Simulation summary

[HSEsol] tetragonal bismuth oxybromide: formation energy per atom = -1.16 eV per atom; vs experimental value: formation enthalpy = -297 kJ/mol
[DFT-r2SCAN] ScBeSi (P-62m, #189): cell volume per atom = 14.7 Å^3/atom
[rev-vdW-DF2] HgCdOCl2 (P3m1, #156): exfoliation energy = 12.8 meV/Å², monolayer electron affinity = 5.77 eV
[r²SCAN+U] Cs2CdMnCl6 (P4/mmm, #123): formation energy per atom = -1.87 eV per atom
[r²SCAN+rVV10] Ba2HgBi2 (Ibam, #72): calculated density = 7.52 g/cc, energy above the lowest-energy combination of other phases = 23 meV atom⁻¹, cohesive energy (E_coh) = 2.97 eV per atom, DOS at the Fermi level = 0.10 per eV per atom
[DFT-r2SCAN] vanadium(III) oxyfluoride (P21/c, #14): formation energy per atom = -2.93 eV per atom
[PBE with spin-orbit coupling in second variation] Co4NiPt (P-6, #174): MAE per unit volume K (PBE) = 1.35 MJ/m³, PBE magnetic anisotropy energy (MAE) per magnetic atom = 0.117 meV, GGA-PBE orbital moment μL of the atom with the largest local moment = 0.077 μB
[DFT-r2SCAN] alpha-PdSn2: formation energy per atom = -0.33 eV per atom; vs experimental value: formation enthalpy = -150 kJ/mol (at 300 K, by direct drop calorimetry)
[HSEsol] AlBS3 (Cc, #9): calculated band gap = 3.25 eV
[r²SCAN+rVV10] Cu2ZnSnS4 (I-4): net spin moment = 0.00 μB/atom
[DFT-PBE] NbFeAs (P-62m, #189): formation energy per atom = -0.42 eV per atom
[r²SCANh] CdGaAlS4 (I-4, #82): cell volume per atom = 22.7 Å^3/atom